Sr2Ru2O7 (Fd-3m)
functional: r²SCAN
largest atomic magnetic moment: 1.43 μ_B
spontaneous magnetization: 0.01 T
magnitude of the spin polarisation of the Fermi-level density of states: 61 %
energy of the lowest non-ferromagnetic order relative to the ferromagnetic state: -93 meV per magnetic atom

La1 Mo2 O6 (P21)
functional: r2SCAN+U
largest atomic magnetic moment: 1.05 μ_B
spontaneous magnetization: 0.00 T
energy of the lowest non-ferromagnetic order relative to the ferromagnetic state: -3 meV per magnetic atom

Bi6Fe2Ti3O18 (Cm)
functional: r2SCAN+U
largest atomic magnetic moment: 3.87 μ_B
spontaneous magnetization: 0.00 T
energy of the lowest non-ferromagnetic order relative to the ferromagnetic state: -215 meV per magnetic atom

SrNi2(AsO4)2 (R-3)
functional: r2SCAN+U
largest atomic magnetic moment: 1.71 μ_B
spontaneous magnetization: 0.00 T
energy of the lowest non-ferromagnetic order relative to the ferromagnetic state: -4 meV per magnetic atom

NiTeO3 (Pnma)
functional: HSEsol
largest atomic magnetic moment: 1.69 μ_B
spontaneous magnetization: 0.00 T
energy of the lowest non-ferromagnetic order relative to the ferromagnetic state: -26 meV per magnetic atom
observed: ordered moment 1.88 μB (for Ni, along b, 2.5 K, neutron powder diffraction)

CuFeO3 (R-3)
functional: HSEsol
largest atomic magnetic moment: 3.86 μ_B
spontaneous magnetization: 0.74 T

HfTaRe (P4/nmm)
functional: r²SCAN
remark: the magnetic order is undecided
largest atomic magnetic moment: 0.27 μ_B
spontaneous magnetization: 0.00 T
magnitude of the spin polarisation of the Fermi-level density of states: 0.00 %
energy of the lowest non-ferromagnetic order relative to the ferromagnetic state: -1 meV per magnetic atom

Cr3 O8 Zn3 (R-3m)
functional: HSE06
largest atomic magnetic moment: 2.44 μ_B
spontaneous magnetization: 0.64 T
energy of the lowest non-ferromagnetic order relative to the ferromagnetic state: 1 meV per magnetic atom

Dy2V2O7 (Fd-3m)
functional: r²SCAN
remark: 4f moments left out
largest atomic magnetic moment: 0.84 μ_B
spontaneous magnetization: 0.19 T
magnitude of the spin polarisation of the Fermi-level density of states: 100 %
energy of the lowest non-ferromagnetic order relative to the ferromagnetic state: 10 meV per magnetic atom

Fe8Ir (I4/mmm)
functional: r²SCAN
largest atomic magnetic moment: 2.88 μ_B
spontaneous magnetization: 2.39 T
magnitude of the spin polarisation of the Fermi-level density of states: 53 %
energy of the lowest non-ferromagnetic order relative to the ferromagnetic state: 262.4 meV per magnetic atom

Se5 V1 (Cmcm)
functional: r2SCAN+rVV10
largest atomic magnetic moment: 1.22 μ_B
spontaneous magnetization: 0.00 T
magnitude of the spin polarisation of the Fermi-level density of states: 0.00 %
energy of the lowest non-ferromagnetic order relative to the ferromagnetic state: -9 meV per magnetic atom

F7 Li1 O5 V4 (P1)
functional: r2SCAN+U
remark: the magnetic order is undecided
largest atomic magnetic moment: 0.77 μ_B
spontaneous magnetization: 0.00 T
energy of the lowest non-ferromagnetic order relative to the ferromagnetic state: -1 meV per magnetic atom